Calculated properties

Task: estimate the Stillinger-Weber (force field) result for Zn₂SeTe (space group P3m1).
Answer: elastic constant C44 28.30 GPa, Poisson's ratio (Hill average) 0.316, longitudinal speed of sound in a polycrystal 4.720 km/s, transverse speed of sound in a polycrystal 2.447 km/s and elastic Debye temperature 276.5 K

Task: estimate the LDA result for SiSn (space group P6₃mc).
Answer: calculated band gap 0.3 eV

Q: What does r²SCAN give for Ge₄SeTe₃ (space group C2/m) (at 4 GPa)?
A: The lattice constant a is 13.52 Å, the lattice constant b is 4.078 Å, the lattice constant c is 7.030 Å, the density is 6.542 g/cm³, the mean distance to the nearest neighbour is 2.842 Å and the shortest distance from Se to its first shell of neighbours is 2.803 Å.

Q: What does HSE06@PBE give for a sheet of Pb3GeSe4 (remark: doubtful)?
A: The ionization energy is 4.2 eV.

Q: What does MACE-MPA-0 (machine-learned potential) give for SnSiO₄ (space group C2)?
A: The volume is 19 Å³ per atom.

Q: What does PBEsol give for VMoGe4 (space group Pmc21)?
A: The density of states within about 0.4 eV of the Fermi level is 0.444 states/eV per atom.

Task: estimate the PET-OMat-S (machine-learned potential) result for CoNiCu₂ (space group P4mm) (remark: without LO-TO splitting).
Answer: highest zone-center phonon 277 cm⁻¹

Q: What does PBE give for BaSrTi₂O₆ (space group Amm2) (+4.5% biaxial strain in the (001) plane)?
A: The longest distance from Ba to its first shell of neighbours is 3.004 Å and the strain normal to the (001) plane is -1.894 %.

Task: estimate the optB88-vdW result for AgTlTe (space group Pnma).
Answer: formation energy -0.2 eV per atom
As measured, it has a formation enthalpy of -62.8 kJ/mol, or -0.217 eV/atom (298 K, EMF).

Q: What does GFN1-xTB (tight binding) give for InGaPAs (space group P3m1) (-1.2% biaxial strain in the (0001) plane)?
A: The lowest optical phonon at the zone centre (negative if imaginary) is 36.24 cm⁻¹.

Q: What does rev-vdW-DF2 give for FeC₂N₂S₂ (space group C2/m)?
A: The magnetic moment is 0.6 μB per atom.

Task: estimate the r²SCAN result for a nanosheet of Bi₂SSeTe (+1.5% biaxial strain in its plane).
Answer: energy relative to the unstrained cell 3.593 meV/atom and mean in-plane stress, positive in tension 1.218 N/m